Computed values

We ran GGA-PBEsol on BiPb(010) in P21/m, monoclinic (9.0 Å slab) and found that its work function is 4.00 eV. We ran GGA-PBEsol on Hg2SSe(11-20) in P3m1, trigonal (4.3 Å slab) and found that its mean distance to the nearest neighbour is 2.473 Å, its distance between the film's outermost nuclei is 2.715 Å and its shortest distance between two atoms is 2.433 Å. When zinc blende GaN(110) in F-43m, cubic (8.0 Å slab) is calculated with r²SCAN (remark: doubtful: it includes the strain energy of another functional's geometry), the surface energy is 1.99 J/m². We ran LAK on AlN(11-20) (9.3 Å slab) and found that its electron affinity is 2.57 eV. In experiments on AlN (wurtzite, P63mc), the electron affinity is 1.9 eV (298 K). We ran GGA-PBE on a neutral Ti vacancy in MoSi2-type Ti2Zn in I4/mmm (27-atom cell) and found that its density of states within about 0.4 eV of the Fermi level is 0.968 states/eV per atom. When Cu4SiGeO8 in I-4m2, tetragonal is calculated with vdW-DF-cx, the volume is 10.5 Å³ per atom. When Ga3SbS4 in I4/mmm, tetragonal is calculated with GGA-PBE, the elastic constant C44 is 19.54 GPa, the Poisson's ratio (Hill average) is 0.334, the longitudinal speed of sound in a polycrystal is 4.393 km/s, the transverse speed of sound in a polycrystal is 2.192 km/s and the elastic Debye temperature is 268.3 K. When SnMn3(0001) in P63/mmc, hexagonal (8.5 Å slab) is calculated with GGA-PBEsol, the mean distance to the nearest neighbour is 2.515 Å, the distance between the film's outermost nuclei is 6.924 Å and the shortest distance between two atoms is 2.422 Å. We ran PET-OMAD-S+D3(BJ) (machine-learned potential) on Ga4In4AsP7 in Pm, monoclinic and found that its volume is 22.3 Å³ per atom. When HfN(10-10) in P63/mmc, hexagonal (5.5 Å slab) is calculated with GGA-PBE, the mean distance to the nearest neighbour is 2.182 Å, the distance between the film's outermost nuclei is 4.018 Å and the shortest distance between two atoms is 2.162 Å. When CsCl-type FeCo is calculated with r²SCAN, the largest spin moment on one atom is 3.044 μB. When FeCo (Pm-3m) is measured, the ordered moment is 2.9 μB (for Fe). When a sheet of gamma-GaSe in R3m (1 layer) is calculated with PBE0@PBE, the computed band gap is 3.54 eV. When GaSe (R3m) is measured, the band gap is 3.0 eV (film, doped, 2 layers, 77 K, Scanning tunnelling spectroscopy). We ran r²SCAN on a neutral Si-site vacancy (VSi) (7-fold site) in PdFeSi4 in R-3m, rhombohedral (24-atom supercell, referenced to the pure elements) and found that its formation energy is 1.35 eV. When Zn6SeTe5(100) in C2, monoclinic (6.4 Å slab) is calculated with Stillinger-Weber (force field), the surface energy is 0.73 J/m². We ran PBE+D3 on the (11-20) surface of Cd3ZnS2Se2 in R3m (8.2 Å film) and found that its electron affinity is 4.01 eV. We ran GGA-PBEsol on Ag substituting for Cu in CuTe2 in Pa-3 (1 in 8) and found that its density of states within about 0.4 eV of the Fermi level is 0.613 states/eV per atom. When a neutral N-on-Al antisite (site 2 of 2) in ScAl2N3 in P3m1 (24-atom cell, from the pure elements) is calculated with GGA-PBEsol, the formation energy is 8.73 eV. We ran GGA-PBE on NiRuSi4(101) in P4/mmm, tetragonal (12.7 Å slab) (remark: doubtful: it includes the strain energy of another functional's geometry) and found that its surface energy is 1.01 J/m². We ran GGA-PBE on a thin film exposing the (001) face of CrB (with a thickness of about 7 Å) (remark: doubtful) and found that its work function is 4.60 eV. When a 2D form of Ge2SiH (Br substituted for the outermost H atoms) is calculated with WC, the ionization energy is 5.36 eV. When zinc blende CuCl(110) in F-43m, cubic (9.6 Å slab) is calculated with optB86b-vdW, the ionization energy is 5.41 eV. When Na substituting for Ca in CaO in I4/mmm (under +3% of biaxial strain in the (001) plane, 1 in 16) is calculated with HSE (remark: doubtful), the net spin moment of the cell is 0.500 μB and the largest spin moment on one atom is 0.133 μB. When a neutral S-site vacancy (VS) (site 1 of 4) in NbTa3S8 in C2/m, monoclinic (24-atom host supercell) is calculated with PBE+D3(BJ), the density of states within about 0.4 eV of the Fermi level is 0.458 states/eV per atom. When a 2D form of 2H-GaS (2 ML) is calculated with PBE+D3(BJ), the computed band gap is 2.09 eV. In the lab, GaS (beta-GaS, hexagonal layered, P63/mmc) shows a band gap of 2.44 eV (few layers, 10.3 nm, spectroscopic imaging ellipsometry). When GeCSi6(010) in Cm, monoclinic (5.6 Å slab) is calculated with GGA-PBE, the surface energy is 1.19 J/m². When a N-on-C substitution (NC) (site 5 of 5) in TaSi4C5 in P3m1, trigonal (substituted fraction x = 1/20) is calculated with PET-OMAD-S (machine-learned potential), the substitution energy is -1.15 eV. We ran GGA-PBE on fcc Ca and found that its volume is 42.2 Å³ per atom. Measurements on Ca (Fm-3m) find a volume of 43.93 Å³/atom (298 K, diffraction). We ran GGA-PBEsol on ReWO6 in P4/mmm, tetragonal and found that its lattice constant a is 5.357 Å and its lattice constant c is 3.786 Å. We ran GGA-PBE on a 2D form of Ti2SeS3 (remark: doubtful: the cell and its end members may not have kept one structure) and found that its energy of mixing from TiS2 and TiSe2 as such sheets is -4.619 meV/atom. When Ba substituting for La in LaNbO4 in I41/a (1 in 4) is calculated with MACE-MPA-0 (machine-learned potential), the substitution energy is 3.39 eV. When a P-on-S substitution (PS) in a sheet of Pt3SSe5 (substituted fraction x = 1/4) is calculated with SevenNet-0 (machine-learned potential), the substitution energy is -0.06 eV. We ran GGA-PBE on In3PAsSb(11-20) in P3m1, trigonal (8.7 Å slab) (remark: doubtful: it includes the strain energy of another functional's geometry) and found that its surface energy is 0.40 J/m².